Crystal	Symmetry	Case	Method	Volume per atom [Å^3/atom]	experiment
Ni$_{2}$PtFe$_{3}$	C2/m	(001) in-plane biaxial strain of +2%	EAM (force field)	11	-
Pt2Si	P-62m	+3.6% uniaxial strain along [0001]	PET-OMat-S (machine-learned potential)	15	unstrained Pt2Si (I4/mmm): volume 15.49 Å³/atom (diffraction)
Sc2TeSe	P3m1	-	LDA	23	-
Ga$_{2}$AlYN$_{4}$	R3m	-	PBEsol	10	-
ZnCdSeTe	Pmm2	-	Stillinger-Weber (force field)	28	-
Ga$_{3}$PAs$_{2}$	P3m1	(0001) in-plane biaxial strain of -1.5%	SevenNet-0 (machine-learned potential)	22	-
δ2-molybdenum mononitride	-	-	PBEsol	10	MoN (P63mc): volume 10.01 Å³/atom (diffraction)
α-iron	-	-	LAK	13	volume 11.64 Å³/atom (10 K, diffraction)
Cr$_{3}$LaSr$_{2}$O$_{8}$	P4/mmm	-	PBE+U	13	-
palladium ditelluride	Pa$\bar{3}$	-	rev-vdW-DF2	25	PdTe2 (P-3m1): volume 23.90 Å³/atom (113 K, diffraction)
MgCdHg2Te4	Pmm2	-	PBEsol	34	-
NiCrSe$_{2}$	P$\bar{3}$m1	under 2.5 GPa pressure	PET-OMat-S (machine-learned potential)	16	-
FeB-type hafnium monosilicide	-	under uniaxial strain of +2% in the [100] direction	MACE-MPA-0 (machine-learned potential)	17	unstrained HfSi (Pnma): volume 16.97 Å³/atom (diffraction)
Ba2Ru2N3F3	Fmm2	-	PET-OMAD-S (machine-learned potential)	19	-
strontium digallide	P6/mmm	under uniaxial strain of -4.5% in the [1$\bar{1}$00] direction	PBEsol	25	-
Zn$_{2}$MgO$_{3}$	P$\bar{3}$m1	-	SevenNet-0 (machine-learned potential)	10	-